First-principles data

Ta2Co2AlAs (space group Fdd2, No. 43) by DFT-HSE06 → cell parameter a 5.642 Å, c 11.34 Å, ρ_calc 10.71 g/cc, ⟨dNN⟩ 2.438 Å
Sn4SSe3 (space group C2/m) by DFT-r2SCAN → cell parameter a 13.98 Å, b 4.224 Å, c 7.304 Å, ρ_calc 5.813 g/cc, ⟨dNN⟩ 2.957 Å, conventional unit cell angle β 99.97 deg
SrYMg4Pt2 (space group Amm2), +1% uniaxial strain along [100] by DFT-r2SCAN → cell parameter a 8.350 Å, b 4.193 Å, c 10.57 Å, ρ_calc 5.958 g/cc, ⟨dNN⟩ 2.818 Å, smallest first-neighbour distance of yttrium 2.991 Å
Hf2CoCu3Al2 (space group P3m1, No. 156), +0.8% strain applied along the [11-20] axis by DFT-r2SCAN → cell parameter a 4.133 Å, c 7.960 Å, ρ_calc 9.265 g/cc, ⟨dNN⟩ 2.505 Å, smallest first-neighbour distance of copper 2.475 Å, maximum distance from Cu to its first-shell neighbors 2.778 Å
Na2Sc2As2O (space group I4/mmm), +1.2% uniaxial strain along [001] by DFT-r2SCAN → cell parameter a 4.293 Å, c 15.30 Å, ρ_calc 3.553 g/cc, ⟨dNN⟩ 2.517 Å, smallest first-neighbour distance of scandium 2.147 Å, maximum distance from Sc to its first-shell neighbors 2.147 Å
TaCr7 (space group I4/mmm, No. 139), pressure: 6 GPa by DFT-r2SCAN → cell parameter a 4.062 Å, c 11.56 Å, ρ_calc 9.485 g/cc, ⟨dNN⟩ 2.474 Å, average Ta-site bond length (8 nearest neighbors) 2.530 Å
neptunium disilicide (NpSi2) (space group C2/c, No. 15), +2% (010) biaxial strain by DFT-PBEsol → cell parameter a 5.597 Å, b 5.444 Å, c 7.670 Å, ρ_calc 8.919 g/cc, ⟨dNN⟩ 2.518 Å, smallest first-neighbour distance of neptunium 2.957 Å [expt.: unstrained NpSi2 (tetragonal, C_c (ThSi2 type), I41/amd): density 9.03 g/cm³ (calculated from lattice constants, X-ray)]
Ga3Al2N4P (space group R3m, No. 160), +2.4% strain applied along the [0001] axis by DFT-r2SCAN → cell parameter a 3.246 Å, c 41.73 Å, ρ_calc 4.580 g/cc, ⟨dNN⟩ 1.977 Å, smallest first-neighbour distance of gallium 1.965 Å, maximum distance from Ga to its first-shell neighbors 1.995 Å
CaBePH (space group P3m1, No. 156) by DFT-HSE06 → cell parameter a 3.761 Å, c 4.408 Å, ρ_calc 2.493 g/cc, ⟨dNN⟩ 1.846 Å
LaCoSn6 (space group P4/mmm, No. 123), pressure: 1 GPa by DFT-r2SCAN → cell parameter a 4.438 Å, c 10.52 Å, ρ_calc 7.296 g/cc, ⟨dNN⟩ 2.862 Å, smallest first-neighbour distance of tin 2.696 Å, maximum distance from Sn to its first-shell neighbors 3.472 Å
VSnS3Se (space group Ima2, No. 46), +2% (001) biaxial strain by DFT-PBEsol → cell parameter a 7.908 Å, b 10.49 Å, c 6.479 Å, ρ_calc 4.261 g/cc, ⟨dNN⟩ 2.405 Å, smallest first-neighbour distance of selenium 2.537 Å
CaSnBr4 (space group C2/m, No. 12) by rev-vdW-DF2 → cell parameter a 14.50 Å, b 4.262 Å, c 7.481 Å, ρ_calc 3.993 g/cc, ⟨dNN⟩ 2.920 Å, conventional unit cell angle β 120.6 deg
TaTiSi4 (space group P2/c, No. 13) by DFT-r2SCAN → cell parameter a 4.785 Å, b 8.293 Å, c 4.917 Å, ρ_calc 6.654 g/cc, ⟨dNN⟩ 2.533 Å, conventional unit cell angle β 119.2 deg
LaZn2GaAl (space group Imm2, No. 44), pressure: 2 GPa by DFT-r2SCAN → cell parameter a 4.210 Å, b 4.224 Å, c 10.77 Å, ρ_calc 6.355 g/cc, ⟨dNN⟩ 2.646 Å, smallest first-neighbour distance of gallium 2.472 Å
TiSn2Pt2Se10 (space group C2/m, No. 12), pressure: 3 GPa by r2SCAN+D3(BJ) → cell parameter a 32.18 Å, b 3.707 Å, c 5.530 Å, ρ_calc 7.375 g/cc, ⟨dNN⟩ 2.543 Å, smallest first-neighbour distance of titanium 2.569 Å
Ag2CdSiSe3Te (space group Cm, No. 8), pressure: 0.5 GPa by DFT-PBEsol → cell parameter a 8.435 Å, b 8.269 Å, c 7.245 Å, ρ_calc 5.748 g/cc, ⟨dNN⟩ 2.443 Å
ScBiO3 (space group Cc, No. 9), pressure: 10 GPa by DFT-PBEsol → cell parameter a 9.548 Å, b 5.539 Å, c 9.837 Å, ρ_calc 8.089 g/cc, ⟨dNN⟩ 2.076 Å, smallest first-neighbour distance of scandium 2.035 Å
C4H6O2S2 (space group P-1, No. 2), pressure: 3 GPa by HSE06+D3 → cell parameter a 4.952 Å, b 5.389 Å, c 10.25 Å, ρ_calc 1.933 g/cc, ⟨dNN⟩ 1.200 Å, smallest first-neighbour distance of oxygen 1.016 Å [expt.: C4H6O2S2 (P-1): a = 5.291, b = 5.784, c = 10.625 Å (single crystal, 153 K, single-crystal X-ray diffraction, on the paper's own axes)]
YScAu2Cd2 (space group P4/mmm, No. 123), -3% (110) biaxial strain by DFT-r2SCAN → cell parameter a 3.671 Å, c 8.993 Å, ρ_calc 10.32 g/cc, ⟨dNN⟩ 2.919 Å, smallest first-neighbour distance of gold 2.905 Å, maximum distance from Au to its first-shell neighbors 3.671 Å
CaIn2Sb (space group P4/mmm, No. 123), pressure: 4.5 GPa by DFT-r2SCAN → cell parameter a 4.462 Å, c 4.938 Å, ρ_calc 6.612 g/cc, ⟨dNN⟩ 3.155 Å, smallest first-neighbour distance of indium 3.155 Å, maximum distance from In to its first-shell neighbors 3.328 Å
SrCo2O3 (space group Cmmm, No. 65) by DFT-r2SCAN → cell parameter a 3.851 Å, b 11.38 Å, c 3.569 Å, ρ_calc 5.382 g/cc, ⟨dNN⟩ 1.982 Å, smallest first-neighbour distance of strontium 2.625 Å
Li2NbF6 (space group P-31m) by DFT-r2SCAN → cell parameter a 4.913 Å, c 4.602 Å, ρ_calc 3.812 g/cc, ⟨dNN⟩ 1.992 Å [expt.: a = 4.963, c = 4.617 Å (diffraction)]
NaCl-type stannous telluride, +1% strain applied along the [111] axis by DFT-r2SCAN → cell parameter a 6.383 Å, ρ_calc 6.292 g/cc, ⟨dNN⟩ 3.191 Å, smallest first-neighbour distance of tellurium 3.191 Å, maximum distance from Te to its first-shell neighbors 3.191 Å, average transverse strain -0.333 % [expt.: unstrained SnTe (Fm-3m): a = 6.309 Å (X-ray powder diffraction), density 6.15 g/cm³ (solid at the melting point)]
Ti2MoCo (space group Fm-3m, No. 225) by DFT-r2SCAN → cell parameter a 6.103 Å, ρ_calc 7.321 g/cc, ⟨dNN⟩ 2.643 Å
PNO2F6 (space group C2/m, No. 12), pressure: 1 GPa by HSE06+D3 → cell parameter a 8.574 Å, b 5.611 Å, c 4.840 Å, ρ_calc 2.724 g/cc, ⟨dNN⟩ 1.464 Å, smallest first-neighbour distance of oxygen 1.122 Å
WSn2S4Se2 (space group P-1), C2/m order by r2SCAN+rVV10 → cell parameter a 3.555 Å, b 7.057 Å, c 8.702 Å, ρ_calc 5.689 g/cc, ⟨dNN⟩ 2.505 Å
ordered Ba0.5Sr0.5ZrO3 (space group Amm2, No. 38), -1% (100) biaxial strain by DFT-PBEsol → cell parameter a 8.351 Å, b 5.819 Å, c 5.835 Å, ρ_calc 5.896 g/cc, ⟨dNN⟩ 2.210 Å, smallest first-neighbour distance of barium 2.885 Å
Cu2CrSiSe4 (space group Pmn2_1, No. 31), +3.6% (100) biaxial strain by DFT-r2SCAN → cell parameter a 7.732 Å, b 6.755 Å, c 6.795 Å, ρ_calc 4.894 g/cc, ⟨dNN⟩ 2.369 Å, smallest first-neighbour distance of silicon 2.310 Å
CrO2Cl2 (space group P21) by HSE06+D3 → cell parameter a 6.528 Å, b 5.054 Å, c 7.292 Å, ρ_calc 2.228 g/cc, ⟨dNN⟩ 1.768 Å, conventional unit cell angle β 106.3 deg
TaSiC2 (space group Pmm2, No. 25) by DFT-r2SCAN → cell parameter a 2.587 Å, b 2.897 Å, c 6.181 Å, ρ_calc 8.352 g/cc, ⟨dNN⟩ 1.823 Å
PtAu2AgIn2 (space group R3m, No. 160) by DFT-r2SCAN → cell parameter a 4.168 Å, c 25.42 Å, ρ_calc 12.07 g/cc, ⟨dNN⟩ 2.750 Å, smallest first-neighbour distance of gold 2.727 Å, maximum distance from Au to its first-shell neighbors 2.929 Å
Fe7Ni (space group Pmmm, No. 47) by DFT-r2SCAN → cell parameter a 2.850 Å, b 4.047 Å, c 8.070 Å, ρ_calc 8.021 g/cc, ⟨dNN⟩ 2.468 Å